DFT results

Task: estimate the SevenNet-0+D3(BJ) (machine-learned potential) result for Ca2NH [No. 164].
Answer: formation energy -0.88 eV per atom

Q: What does RPBE give for HfNiGe2Si2 [No. 22] (external pressure of 4.5 GPa)?
A: The calculated band gap is 0.00 eV.

Task: estimate the PBE+D3(BJ) result for InGa3Se2S2 [No. 156] (external pressure of 4 GPa).
Answer: volume 22.1 Å³ per atom

Task: estimate the r2SCAN meta-GGA result for CsVMo2O8 [No. 164].
Answer: largest spin moment on one atom 1.591 μB

Q: What does DFT (PBEsol) give for Cs2NaAuCl6 [No. 139] (-1.2% (110) biaxial strain)?
A: The mean electron effective mass is 1.59 electron masses.

Task: estimate the r2SCAN meta-GGA result for Ni3Cu3Sn2 [No. 166] (external pressure of 15 GPa).
Answer: calculated band gap 0.00 eV

Q: What does DFT (PBE) give for Hf2Si4CGe5 [No. 156]?
A: The formation energy is 0.32 eV per atom.

Task: estimate the DFT (PBEsol) result for a sheet of WSe2 (on the lattice of TiSe2).
Answer: density of states within about 0.2 eV of the Fermi level 0.393 states/eV per atom

Q: What does r2SCAN meta-GGA give for Hf2TiCN2 [Imm2] (+1.5% biaxial strain in the (001) plane)?
A: The lattice constant a is 3.209 Å, the lattice constant b is 4.557 Å, the lattice constant c is 9.402 Å, the density is 10.75 g/cm³, the mean distance to the nearest neighbour is 2.220 Å and the shortest distance from N to its first shell of neighbours is 2.226 Å.

Q: What does MACE-MPA-0 (machine-learned potential) give for spinel LiTi2S4?
A: The formation energy is -1.37 eV per atom.

Task: estimate the DFT (PBEsol) result for HfSnO4 [No. 88] (external pressure of 12 GPa).
Answer: mean electron effective mass 0.40 electron masses

Q: What does DFT-LDA give for CdSn5S6 [No. 35]?
A: The volume is 23.2 Å³ per atom.

Q: What does DFT (PBE) give for ordered Ge1.5Sn1.5N4 [No. 174] (remark: doubtful)?
A: The hole mass (harmonic mean over directions) is 1.884 m_e.

Q: What does WC give for ordered W0.5Mo0.5O3 [No. 4] (+0.8% (001) biaxial strain)?
A: The energy relative to the unstrained cell is 0.849 meV/atom and the mean in-plane stress, positive in tension is 1.207 GPa.

Task: estimate the r2SCAN meta-GGA result for MoSb [P-6m2].
Answer: formation energy 0.24 eV per atom

Task: estimate the PET-OMat-S (machine-learned potential) result for AlTaO4 [No. 36] (+1.5% strain applied along the [001] axis).
Answer: energy relative to the unstrained cell 0.789 meV/atom and uniaxial stress, positive in tension 1.530 GPa

Q: What does LAK give for Ti6NiZn [Pm-3]?
A: The density of states within about 0.2 eV of the Fermi level is 1.121 states/eV per atom.

Task: estimate the DFT (PBEsol) result for HfSiO4 [No. 3] (shear strain of +1.5% between the [001] and [010] directions).
Answer: mean electron effective mass 0.59 electron masses

Task: estimate the DFT-LDA result for PtNi2 [No. 63].
Answer: density of states within about 0.4 eV of the Fermi level 1.557 states/eV per atom, spin polarisation near the Fermi level -35.88 %, largest spin moment on one atom 0.613 μB and energy relative to the I4/mmm order -39.18 meV/atom

Q: What does DFT-LDA give for MnH2O2 [No. 164] (fixed MgH2O2 cell) (remark: doubtful)?
A: The hole mass (harmonic mean over directions) is 1.505 m_e.

Experimentally, InS (Pnnm) has a smallest direct gap of 2.45 eV (single crystal, 290 K, electroreflectance).
Q: What does HSE06@PBE give for orthorhombic InS [Pnnm] (started as P21/c)?
A: The calculated smallest direct gap is 2.262 eV.

Task: estimate the PBE+U result for Eu5Zn5In [No. 187].
Answer: lattice constant a 5.773 Å and lattice constant c 10.46 Å

Task: estimate the BLYP result for Ag3CuNi2Sn2 [No. 115].
Answer: density of states within about 0.2 eV of the Fermi level 0.443 states/eV per atom

Task: estimate the LDA+U result for Ca2TiVO6 [No. 123] (fixed Sr2TiVO6 cell).
Answer: net magnetic moment 0.10 μB per atom